When titanium zirconium sulfide (TiZrS$_4$) (space group P$\bar{3}$m1, No. 164) is calculated with PBE+D3(BJ), the atomic volume is 19.9 A^3/atom. We ran MACE-MPA-0+D3(BJ) (machine-learned potential) on SrHfO3 (space group Cmcm) and found that its atomic volume is 13.7 A^3/atom. We ran DFT (PBE) on Al$_2$S$_3$ (aluminum sulfide) (space group R$\bar{3}$c, No. 167) and found that its atomic volume is 17.5 A^3/atom. As measured, WO3 (Pm-3m) has a = 3.772 Å (powder). When cubic tungsten trioxide is calculated with DFT (PBE), the avg. NN distance r$_{NN}$ is 1.911 Å, the a-axis lattice constant is 3.821 Å and the ⟨d⟩ from the W site to its 6 NNs is 1.911 Å. When BaPbO2S (space group P4/mmm) (at 4.5 GPa) is calculated with PW91 (remark: doubtful), the N(E) within ~0.2 eV of E$_F$ is 0.237 states/eV per atom. When strontium lead zirconium oxide (SrPbZr$_2$O$_6$) (space group I4mm, No. 107) is calculated with DFT (PBE) (remark: doubtful), the hole conductivity effective mass (directional harmonic mean) is 1.642 m0. When TiV2NbO8 (space group Cmm2) is calculated with PET-OMat-S (machine-learned potential), the atomic volume is 11.1 A^3/atom. We ran PBE0@PBE on barium strontium zirconium oxide (BaSrZr$_2$O$_6$) (space group Amm2, No. 38) (+1.5% uniaxial strain along [010], other dimensions held) and found that its calculated E$_g$^dir is 6.164 eV.